[hybrid DFT (HSE06)] ScYO3 [R-3]: computed band gap = 6.18 eV [experimental value: ScYO3 (amorphous): band gap 6.0 eV (film)]
[HSE12] rock-salt cadmium(II) selenide, (001) in-plane biaxial strain of -1% (remark: doubtful): computed band gap = 0.74 eV [experimental value: CdSe (phase not stated): band gap 1.7 eV (n-type electrode)]
[DFT (r2SCAN)] tetragonal Pt₄Ta [I4/m]: computed band gap = 0.00 eV
[DFT-LDA] cubic HgBaRbAs [F4̄3m]: computed band gap = 0.61 eV
[hybrid DFT (HSE06)] orthorhombic InGa₃PBi₃ [Amm2]: computed band gap = 0.00 eV
[DFT-LDA] monoclinic Ni₅Fe₃ [P2/m]: computed band gap = 0.00 eV
[HSEsol] LiCdBi [F-43m]: computed band gap = 0.00 eV
[SCAN0] Li2BeSnSe4 [I-4]: computed band gap = 3.69 eV
[DFT (PBEsol)] Ga2O3 [R-3]: computed band gap = 2.70 eV [experimental value: Ga2O3 (monoclinic, C2/m): band gap 4.9 eV]
[AM05] tetragonal GaZn₂La₃ [P4/mmm]: computed band gap = 0.00 eV
[HISS] 1T-platinum disulphide, (101̄0) in-plane biaxial strain of -1.5%: computed band gap = 1.61 eV [experimental value: unstrained PtS2 (P-3m1): band gap 0.7 eV (powder, quoted from Hulliger)]
[hybrid DFT (HSE06)] SrPtSb [P63/mmc]: computed band gap = 0.00 eV
[DFT (PBEsol)] orthorhombic ordered In₀.₅Al₀.₅P₀.₇₅Sb₀.₂₅ [Pmm2], lattice parameters set to In₂Al₂P₃As values: computed band gap = 0.41 eV
[r2SCAN+rVV10] orthorhombic Ni₂Ti [Cmcm], under uniaxial strain of +2% in the [010] direction: computed band gap = 0.00 eV
[hybrid DFT (HSE06)] tetragonal Ga₂InSb₃ [I4̄m2], under 1 GPa pressure: computed band gap = 0.62 eV
[DFT (r2SCAN)] tetragonal CuLaTe [P4/nmm], lattice parameters set to LaAuTe values: computed band gap = 0.00 eV